Computed values

When Li3Al3Te2O12 (space group R3) is calculated with r2SCAN, the atomic volume is 9.4 Å^3/atom.
When Br4InLi2Rb (space group Amm2, No. 38) is calculated with r2SCAN+rVV10, the atomic volume is 29.7 Å^3/atom.
We ran r2SCANh on CdZnS2 (space group I-42d) and found that its atomic volume is 22.2 Å^3/atom.
When ISSm (space group R-3m, No. 166) is calculated with PBE, the atomic volume is 36.2 Å^3/atom. In the lab, ISSm (R-3m) shows a volume of 32.42 Å³/atom (diffraction).